{"compound": "R-niobium pentoxide", "space_group": "#12", "system": "-2% uniaxial strain along [010]", "method": "r2SCAN meta-GGA", "longest Nb–neighbour distance in the first coordination sphere [angstrom]": 2.226, "mean transverse strain ε_trans [%]": 0.641}
{"compound": "Co5Pd", "space_group": "P-3m1", "method": "DFT (PBEsol)", "remark": "without LO-TO splitting", "highest Γ-point phonon frequency [cm-1]": 281}
{"compound": "kesterite copper zinc germanium sulfide", "method": "DFT (PBEsol)", "remark": "without LO-TO splitting", "highest Γ-point phonon frequency [cm-1]": 363}
{"compound": "W2V2SSe7", "space_group": "P3m1", "method": "r²SCAN+rVV10", "volumetric mass density [g/cm^3]": 7.210, "mean nearest-neighbor separation [angstrom]": 2.489, "a [angstrom]": 3.298, "length of lattice vector c [angstrom]": 25.78, "mean distance between the vanadium site and the 6 closest atoms [angstrom]": 2.459}
{"compound": "Cs2AcLaS3O", "space_group": "#6", "method": "r2SCAN meta-GGA", "formation energy [eV/atom]": -2.30}
{"compound": "GdOF (gadolinium oxyfluoride)", "space_group": "#129", "method": "r2SCAN meta-GGA", "formation energy [eV/atom]": -4.00, "experimental value": "GdOF (R-3m): formation enthalpy -1201 kJ/mol (powder, 298 K, oxide melt drop solution calorimetry)"}
{"compound": "W5Mo4", "space_group": "#139", "method": "DFT (PBEsol)", "lowest zone-center optical phonon frequency (negative if imaginary) [cm-1]": 119.2}
{"compound": "Mg4SeTe3", "space_group": "I-42m", "method": "GW (G0W0 from PBE)", "computed band gap [eV]": 3.52}
{"compound": "Nb2Pb", "space_group": "#139", "method": "SevenNet-0 (machine-learned potential)", "bulk elastic modulus [GPa]": 128}
{"compound": "KBaBi", "space_group": "#216", "method": "DFT (PBEsol)", "average volume per atom [Å³/atom]": 47.0}
{"compound": "Hf2Pt2Se7Te", "space_group": "#156", "method": "MS2", "remark": "doubtful: the gap is so narrow that the bands may be crossed or inverted", "computed lowest direct bandgap [eV]": 0.832}
{"compound": "SrPdCl6", "space_group": "#148", "method": "evGW0@PBEsol", "computed lowest direct bandgap [eV]": 3.501}
{"compound": "InAl6Sb3As4", "space_group": "#12", "method": "r2SCAN meta-GGA", "mean distance between the indium site and the 6 closest atoms [angstrom]": 2.864}
{"compound": "AgLi4NBr2", "space_group": "R-3m", "system": "on the lattice of NaLi4NBr2", "method": "DFT (PBEsol)", "remark": "without LO-TO splitting", "highest Γ-point phonon frequency [cm-1]": 637}
{"compound": "Fe2CoPtNi2", "space_group": "#99", "system": "-0.8% biaxial strain in the (110) plane", "method": "HSE06 hybrid DFT", "remark": "doubtful: it relaxed to a cell whose proportions differ from the given one's by over 8%", "net magnetization [μB per atom]": 1.76}
{"compound": "Ga2AlBSb4", "space_group": "#111", "method": "PET-OMat-S (machine-learned potential)", "G_VRH [GPa]": 30.53, "polycrystalline Young's modulus (Hill) [GPa]": 77.19, "C11 [GPa]": 84.91, "C12 [GPa]": 40.66, "C13 [GPa]": 39.66, "C33 [GPa]": 81.60}